RPBE predicts that cubic GaP has an ε(0) of 13. As measured, it has a static permittivity of 11.1 (cubic).
revPBE+D3 gives the barium samarium zinc oxide BaSm<sub>2</sub>ZnO<sub>5</sub> [Pnma] an ε(0) of 24. Experimentally, it has a static permittivity of 19.5 (ceramic, at microwave frequency).
r2SCANh predicts that Li<sub>2</sub>B<sub>4</sub>O<sub>7</sub> [I4<sub>1</sub>cd] has an ε(0) of 6. In experiments on it, the static permittivity is 8.2 (single crystal, SAW substrate).
PBE0 gives LiGaO2 [Pna21] an ε(0) of 7. As measured, LiGaO2 (Pna21) has a static permittivity of 8.5 (for longitudinal-wave transducer element).
r2SCAN+D4, with HSE06's ε∞ gives eskolaite (Cr<sub>2</sub>O<sub>3</sub>) an ε(0) of 10. As measured, Cr2O3 (R-3c) has a static permittivity of 13.3.
BLYP gives Zn2Te3O8 [C2/c] (remark: it relaxed far from the starting structure) an ε(0) of 14. As measured, Zn2Te3O8 (C2/c) has a static permittivity of 16.2 (ceramic, at 4.9 GHz).
PBE+D3 gives Be<sub>2</sub>SiO<sub>4</sub> [R-3] an ε(0) of 6. Experiment gives it a static permittivity of 6.21 (phenakite).
DFT (PBE) predicts that rutile SnO<sub>2</sub> has an ε(0) of 13. In experiments on it, the static permittivity is 9 (ceramic).
HSE06+D3 predicts that perovskite KMgF<sub>3</sub> has an ε(0) of 6. Experimentally, KMgF3 (Pm-3m) has a static permittivity of 5.98.
DFT (r2SCAN) predicts that eulytite (Bi<sub>4</sub>Si<sub>3</sub>O<sub>12</sub>) has an ε(0) of 15. In experiments on Bi4Si3O12 (I-43d), the static permittivity is 13.7 (single crystal, dielectric measurement versus frequency).
r2SCAN+D3 gives the zinc molybdenum oxide ZnMoO<sub>4</sub> [P-1] (remark: D3 may have made this false) an ε(0) of 8. Experiment gives it a static permittivity of 8.67 (ceramic, microwave frequency).
r2SCAN+rVV10 gives gamma-CuI [F-43m] an ε(0) of 7. Measurements on it find a static permittivity of 6.5.
DFT (LDA) gives β-CdP2 [P43212] an ε(0) of 12.
B3LYP gives grossular (Ca<sub>3</sub>Al<sub>2</sub>Si<sub>3</sub>O<sub>12</sub>) an ε(0) of 9. Experiment gives it a static permittivity of 8.53 (grossular, 298 K).
PBE0 predicts that sylvite (KCl) has an ε(0) of 5. Experiment gives KCl (Fm-3m) a static permittivity of 4.49 (4.2 K).
DFT (PBEsol) predicts that Ba5Ta4O15 [P-3m1] has an ε(0) of 40. In the lab, Ba5Ta4O15 (P-3m1) shows a static permittivity of 28 (powder, microwave resonator).